Simulation summary

| formula | space group | system | functional | remark | result | experiment |
|---|---|---|---|---|---|---|
| Fe2PBr | R-3m | at 9 GPa | PBEsol | - | calculated band gap 0.00 eV | - |
| ordered Ge0.5Si0.5O2 | Cmmm | - | PBEsol | - | hole conductivity effective mass (directional harmonic mean) 1.276 mₑ | - |
| CaMgHfGe2 | Cmmm | under biaxial strain of +2% in the (001) plane | MACE-MPA-0 (machine-learned potential) | - | cell volume per atom 21.4 Å³/atom | - |
| AgCu3In2 | Amm2 | under biaxial strain of +1.2% in the (001) plane | PBEsol | doubtful | E_strained − E_unstrained 1.901 meV per atom | - |
| Cs2ScAgCl6 | P4/mmm | P4/mmm site ordering, fraction of unlike pairs = 67% | PBEsol | - | calculated band gap 1.82 eV | - |
| δ-hafnium nitride | - | - | r2SCAN | - | density of states within about 0.2 eV of the Fermi energy 0.295 states/eV per atom; average electron speed at the Fermi level 11.21 10⁵ m/s; isotropic shear modulus μ (Hill approximation) 168.2 GPa; E_VRH 423.4 GPa; C11 629.4 GPa; C12 123.5 GPa | shear modulus = 202 GPa (cubic), Young's modulus = 530 GPa (fcc), C11 = 679 GPa (295 K, neutron scattering), C12 = 119 GPa (295 K, neutron scattering) |
| antiperovskite Fe3GaN | Pm-3m | - | PBE | without LO-TO splitting | maximum zone-center phonon frequency (no LO-TO splitting) 565 cm-1 | - |
| RbY2CuS4 | Cmcm | - | PBEsol | doubtful | low-frequency dielectric constant 14.5 | - |
| PbFCl-type zirconium oxysulfide | - | - | r2SCAN | - | calculated lowest direct bandgap 1.189 eV | - |
| Al3Ga3WO12 | R3 | - | revTPSS | - | E_f -2.28 eV/atom | - |
| δ-TiCu | - | - | PET-OMat-S (machine-learned potential) | doubtful: it relaxed to a cell whose proportions differ from the given one's by over 8%; without LO-TO splitting | maximum zone-center phonon frequency (no LO-TO splitting) 212 cm-1 | - |
| ordered In0.25Ga0.75N | Cm | +1% biaxial strain in (100), no Poisson relaxation | HSE06@PBE | - | calculated band gap 1.84 eV | In0.25Ga0.75N (alloy, wurtzite, P63mc): band gap = 2.71 eV (film, spectroscopic ellipsometry) |